First-principles data

DFT-PBEsol run on Na3AlGeSe [Cc] finished: unit-cell edge length a = 9.338 Å, cell parameter along the b axis = 13.76 Å, c-axis lattice parameter = 6.122 Å
DFT (LDA) run on Ge4STeSe2, 2D sheet (remark: doubtful: it includes the strain energy of another functional's geometry) finished: formation energy = -0.1 eV/atom
DFT-PBE run on CsCl-type ZrRu finished: near-Fermi-level density of states (DOS, window half-width ≈ 0.4 eV) = 0.360 states/eV per atom
PBE+D3(BJ) run on tetragonal LaOBiS2 finished: unit-cell edge length a = 4.021 Å, c-axis lattice parameter = 13.91 Å, density ρ = 6.321 g/cm^3, mean nearest-neighbour distance = 2.521 Å, average spacing between neighboring layers = 13.91 Å; vs experimental value: a = 4.065, c = 13.861 Å (tetragonal layered, CeOBiS2 type, 300 K, synchrotron powder XRD)
DFT-PBEsol run on Ru2NiAl3(1 0 0) surface [Cmmm], 8.2 Å film finished: mean nearest-neighbour distance = 2.518 Å, vertical distance between the film's topmost and bottommost nuclei = 6.222 Å, shortest nearest-neighbor distance = 2.474 Å
DFT-PBE run on Ba2MnFeO6 [P4/mmm] finished: near-Fermi-level density of states (DOS, window half-width ≈ 0.4 eV) = 0.318 states/eV per atom, spin polarization ratio near the Fermi energy = 41.30 %, maximum local spin moment = 2.784 μB
DFT-PBE run on Ga2AlPAs2 [P3m1], Te substituting for As (next to 4 Ga), 1 in 8 finished: theoretical max. energy gap near E_F = 0.633 eV, theoretical HOMO-LUMO energy gap ΔE_HL = 0.000 eV
DFT-PBE run on NaYbS2(11-20) surface [R-3m], 3.9 Å film finished: E_surf = 0.6 J/m2